| Crystal | Space group | Method | Remark | Result | expt. |
|---|---|---|---|---|---|
| AlB2-type LuB2 | - | r2SCAN+D4 | - | lattice constant a 3.222 Å; lattice constant c 3.674 Å | a = 3.239, c = 3.694 Å (hexagonal AlB2 type, powder XRD) |
| hcp Dy | - | AM05 | - | elastic constant C33 88.1 GPa; elastic constant C44 25.1 GPa; elastic constant C66 26.3 GPa | C33 78.6 GPa (single crystal), C44 24 GPa (α, hcp, 300 K), C66 26.4 GPa (hexagonal, single crystal, 4.2 K) |
| CsCl-type TiFe | - | rVV10 | - | longitudinal speed of sound 7.06 km/s; transverse speed of sound 3.90 km/s; Debye temperature 546 K | Debye temperature 529 K (CsCl type, Mossbauer lattice temperature from 78-295 K slope, bare Fe atom mass assumed, 57Fe Mossbauer recoil-free fraction) |
| FeBr2 | P-3m1, No. 164 | PBEsol+U | on the crystal relaxed again in that | static dielectric constant 6.8 | - |
| ScNi2 | Fd-3m, No. 227 | optB88-vdW | - | formation energy -0.57 eV/atom | formation enthalpy -0.446 eV per atom (give or take 0.024, by direct synthesis calorimetry) |
| zinc-blende BAs | - | vdW-DF2 | - | elastic constant C33 239 GPa; elastic constant C44 128 GPa; elastic constant C66 128 GPa | C44 149 GPa (zinc blende, single crystal, 300 K, picosecond ultrasonics with literature bulk modulus) |
| orthorhombic YFeO3 | - | PBE+D3 | in its own antiferromagnetic order | magnetic moment 0.00 μB/atom | - |
| alpha-Zn2SiO4 | - | MACE-MPA-0 (a learned potential that was trained on PBE), at its own relaxed structure and not DFT's | - | formation energy -2.00 eV/atom | formation enthalpy -1584 kJ/mol (willemite, 298 K) |